compound & space group & method & remark & result & lab value \\
\hline
ScZrFeGe2 & C2/m & DFT (r2SCAN) & - & density of states within about 0.2 eV of the Fermi level 0.648 states/eV per atom & - \\
Sr2AuSn & Amm2 & DFT (PBEsol) & without LO-TO splitting & top optical phonon 146 cm-1 & - \\
Rb2TiBr4I2 & C2/m & BEEF-vdW & - & volume 39.1 Å³/atom & - \\
Rb4HfO4 & I-42m & hybrid DFT (HSE06) & - & volume 30.1 Å³/atom & - \\
Ru & - & MACE-MPA-0 (machine-learned potential) & - & volume 13.9 Å³/atom & volume = 13.55 Å³/atom (diffraction) \\
LaYFe2CGe2 & Cm & DFT (r2SCAN) & - & shortest distance from La to its first shell of neighbours 2.725 Å; longest distance from La to its first shell of neighbours 2.725 Å & - \\
Heusler TiFe2Sn & Fm-3m & PET-OMat-S (machine-learned potential) & - & longitudinal speed of sound in a polycrystal 6.098 km/s; transverse speed of sound in a polycrystal 3.507 km/s; elastic Debye temperature 483.5 K & - \\
TiSTe & Aem2 & rev-vdW-DF2 & - & energy of formation -1.10 eV/atom & - \\